First-principles data

Sr3ZrTi2O9 (P-3m1, no. 164) / HSE / me*: 0.59 m0
UNi2In (Fm-3m), +1.2% biaxial strain in the (001) plane / LDA / electronic DOS in a window of about ±0.2 eV centered on the Fermi energy: 1.479 states/eV per atom / average Fermi velocity: 1.866 10⁵ m/s / E_strain: 3.787 meV/atom / direction-averaged in-plane stress σip (positive for tension): 3.161 GPa
LiNCO (R3m, no. 160) / r²SCAN / calculated bandgap energy: 5.4 eV
hexagonal gadolinium oxide (P-3m1, no. 164) / rigid-ion Morse (force field) / volume: 15 Å³/atom [experimental value: Gd2O3 (Ia-3): volume = 15.80 Å³/atom (293 K, diffraction)]
wurtz-stannite copper zinc silicon sulfide, +1.5% strain applied along the [010] axis / MACE-MPA-0 (machine-learned potential) / E_strain: 1.067 meV/atom / uniaxial stress (tension positive): 1.235 GPa
Ca4Ti3O10 (I4/mmm, no. 139) / HSE / calculated bandgap energy: 3.4 eV
TaIrP (Pnma, no. 62) / GGA-PBEsol / calculated bandgap energy: 0.0 eV
Ni7AlGe2 (I4/mmm, no. 139), +0.75% (001) biaxial strain / r²SCAN / electronic DOS in a window of about ±0.2 eV centered on the Fermi energy: 0.410 states/eV per atom / E_strain: 0.653 meV/atom / direction-averaged in-plane stress σip (positive for tension): 1.188 GPa
C4Br2F6Te (C2/c, no. 15), pressure: 6 GPa / r2SCAN+rVV10 / me*: 2.30 m0
BaNiGe3 (I4mm) / SOGGA11 / electronic DOS in a window of about ±0.2 eV centered on the Fermi energy: 0.410 states/eV per atom
Ir2Co5 (R-3m, no. 166), +0.75% (0001) biaxial strain / r²SCAN / magnetic moment: 1.5 Bohr magnetons per atom
Ag4Au5Zn (P2/m, no. 10), +0.5% strain applied along the [100] axis / HSE03+SOC / calculated bandgap energy: 0.0 eV
CuGa4AlTe8 (P-42m, no. 111), -3% strain applied along the [001] axis / PET-OMat-S (machine-learned potential) / volume: 31 Å³/atom
Pd2Al (P63/mmc, no. 194), in the unit cell of Pd2Pb / SCAN+rVV10 / calculated bandgap energy: 0.0 eV
tetradymite-type Bi2Te2Se, +1.5% strain along [1-100], no Poisson relaxation / TM / calculated bandgap energy: 0.3 eV [experimental value: Bi2Te2Se (R-3m): band gap = 0.3 eV (n-type)]
fluorite-type SnO2 (Fm-3m) / HSE06+BSE / index of refraction n at a wavelength of 589 nm accounting for electron-hole attraction: 2.323 [experimental value: SnO2 (tetragonal, P42/mnm): refractive index = 1.997 (293 K)]